[DFT (LDA)] elemental tin [P63/mmc]: volume = 34 Å³/atom; vs experiment: Sn (I41/amd): volume = 27.06 Å³/atom (298 K, diffraction)